Simulation summary

monoclinic C2H7NS [Cc], pressurized to 3 GPa / rVV10 / atomic volume: 8.1 Å³/atom; vs lab value: C2H7NS (Cc) at ambient pressure: volume 9.54 Å³/atom (193 K, diffraction)
tetragonal CoFe2Mn [I4/mmm] / PBEsol (remark: doubtful) / atomic volume: 10.5 Å³/atom
orthorhombic Ga3N8Y5 [C222] / r2SCAN / atomic volume: 13.0 Å³/atom
monoclinic Ge2O12Y5 [C2/m], [100] axis strained uniaxially by -3.6% / MACE-MPA-0 (machine-learned potential) / atomic volume: 13.1 Å³/atom
orthorhombic AsGa4NP2 [Pmm2] / LDA / atomic volume: 17.9 Å³/atom
CaF2 [P63/mmc] / HSE06 / atomic volume: 12.5 Å³/atom; vs lab value: CaF2 (Fm-3m): volume 13.59 Å³/atom (298 K, diffraction)
rhombohedral Ni3Te4 [R-3m] / PBEsol / atomic volume: 19.6 Å³/atom
CaAu2Se4 [I41/a], at 1 GPa / r2SCAN-L / atomic volume: 23.9 Å³/atom
ZnHg3Te4 [P-43m] / PBEsol / atomic volume: 32.7 Å³/atom
Zr2Mo2CN3 [Imm2], -0.5% uniaxial strain along [010] / SevenNet-l3i5 (machine-learned potential) / atomic volume: 11.8 Å³/atom
rhombohedral AsGa3N2 [R3], pressurized to 3 GPa / SevenNet-l3i5 (machine-learned potential) / atomic volume: 14.7 Å³/atom
tetragonal Ca3CuN2O [P4/mmm], [001] axis strained uniaxially by +3% / HSE06 / atomic volume: 15.2 Å³/atom
trigonal Bi2O6Pb [P-31m] / PBEsol / atomic volume: 15.9 Å³/atom
hcp Cu / MACE-MPA-0 (machine-learned potential) / atomic volume: 12.0 Å³/atom; vs lab value: Cu (Fm-3m): volume 11.49 Å³/atom (180 K, diffraction)
trigonal Gd2InPd6 [P-3m1], [0001] axis strained uniaxially by -1.5% / HSE06 / atomic volume: 19.1 Å³/atom
tetragonal GdO2 [P4_2/mnm] / SevenNet-l3i5 (machine-learned potential) / atomic volume: 16.4 Å³/atom